Simulation summary

NaTaO3 (space group R3m)
functional: r2SCAN
remark: without LO-TO splitting
ω_max(Γ): 610 cm⁻¹

RbB₂F₇ (space group P1, #1)
functional: r2SCAN+rVV10
remark: without LO-TO splitting
ω_max(Γ): 1259 cm⁻¹

orthorhombic KBF₄
functional: r2SCAN+rVV10
remark: without LO-TO splitting
ω_max(Γ): 1164 cm⁻¹

LaBi3S6 (space group Pmn21)
functional: r2SCAN+rVV10
remark: without LO-TO splitting
ω_max(Γ): 313 cm⁻¹

Tl3HgBr5 (space group I4/mcm)
functional: r2SCAN+rVV10
remark: without LO-TO splitting
ω_max(Γ): 165 cm⁻¹

hexagonal La2O3 (space group P-3m1)
functional: r2SCAN
remark: without LO-TO splitting
ω_max(Γ): 441 cm⁻¹
observed: highest zone-centre phonon 408 cm⁻¹ (single crystal, Raman spectroscopy)

KZn2ScTe4 (space group C2/m)
functional: r2SCAN
remark: without LO-TO splitting
ω_max(Γ): 244 cm⁻¹

kappa-Ga2O3 (space group Pna21)
functional: r2SCAN
remark: without LO-TO splitting
ω_max(Γ): 776 cm⁻¹
observed: Ga2O3 (orthorhombic kappa (epsilon), Pna21): highest zone-centre phonon 782.3 cm⁻¹ (film, 293 K, polarized micro-Raman)

Tl₄OF₂ (space group C2/m, #12)
functional: r2SCAN+rVV10
remark: without LO-TO splitting
ω_max(Γ): 281 cm⁻¹

NaBe₄P₃ (space group P3̄m1, #164)
functional: r2SCAN+rVV10
remark: without LO-TO splitting
ω_max(Γ): 708 cm⁻¹

Sc₂ZrO₅ (space group P1̄, #2)
functional: LDA
remark: without LO-TO splitting
ω_max(Γ): 715 cm⁻¹

PbTeO3 (space group P21/c)
functional: r2SCAN+rVV10
remark: without LO-TO splitting
ω_max(Γ): 745 cm⁻¹

β-Zr₂N₂S
functional: r2SCAN
remark: without LO-TO splitting
ω_max(Γ): 646 cm⁻¹

orthorhombic BaCO₃ (space group Pnma, #62)
functional: r2SCAN
remark: without LO-TO splitting
ω_max(Γ): 1521 cm⁻¹
observed: highest zone-centre phonon 1520 cm⁻¹ (unpolarised Raman)

KMg(CO3)F (space group P-6)
functional: r2SCAN
remark: without LO-TO splitting
ω_max(Γ): 1467 cm⁻¹

CuScSe₂ (space group P3m1, #156)
functional: r2SCAN
remark: without LO-TO splitting
ω_max(Γ): 268 cm⁻¹

RbCaIrH₆ (space group P3m1, #156)
functional: r2SCAN
remark: without LO-TO splitting
ω_max(Γ): 2063 cm⁻¹

K2PtS2 (space group Immm)
functional: r2SCAN+rVV10
remark: without LO-TO splitting
ω_max(Γ): 357 cm⁻¹

SnO₂ (space group P2/m, #10)
functional: LDA
remark: without LO-TO splitting
ω_max(Γ): 753 cm⁻¹
observed: SnO2 (rutile, P42/mnm): highest zone-centre phonon 782 cm⁻¹ (single crystal, B2g)

Pb₂HgS₂I₂ (space group C2/m, #12)
functional: r2SCAN+rVV10
remark: without LO-TO splitting
ω_max(Γ): 362 cm⁻¹

CsLuF4 (space group Cmcm)
functional: r2SCAN+rVV10
remark: without LO-TO splitting
ω_max(Γ): 544 cm⁻¹

ZnAs₂O₃Cl₂ (space group Pnma, #62)
functional: r2SCAN+D4
remark: without LO-TO splitting
ω_max(Γ): 859 cm⁻¹

LiSbTe2 (space group R-3m)
functional: HSE06+D3
remark: without LO-TO splitting
ω_max(Γ): 246 cm⁻¹

AgAlGeSe₄ (space group I4̄, #82)
functional: r2SCAN
remark: without LO-TO splitting
ω_max(Γ): 348 cm⁻¹

CsSnF₃ (space group R3m, #160)
functional: r2SCAN
remark: without LO-TO splitting
ω_max(Γ): 374 cm⁻¹

Th₂Si(P₂O₇)₃ (space group P2₁, #4)
functional: r2SCAN
remark: without LO-TO splitting
ω_max(Γ): 1286 cm⁻¹

ZnInGeN₃ (space group P2₁, #4)
functional: r2SCAN
remark: without LO-TO splitting
ω_max(Γ): 734 cm⁻¹

ordered K₀.₅Na₀.₅Cl (space group I4₁/amd, #141)
functional: r2SCAN+rVV10
remark: without LO-TO splitting
ω_max(Γ): 210 cm⁻¹

double perovskite Ba₂InSbO₆
functional: r2SCAN
remark: without LO-TO splitting
ω_max(Γ): 750 cm⁻¹

Cs₂LiGaF₆ (space group P3̄m1, #164)
functional: r2SCAN
remark: without LO-TO splitting
ω_max(Γ): 570 cm⁻¹

CsPb₂Ta₃O₁₀ (space group P4/mmm, #123)
functional: HSE06
remark: without LO-TO splitting
ω_max(Γ): 959 cm⁻¹

AgBiS₂ (space group C2/m, #12)
functional: r2SCAN
remark: without LO-TO splitting
ω_max(Γ): 268 cm⁻¹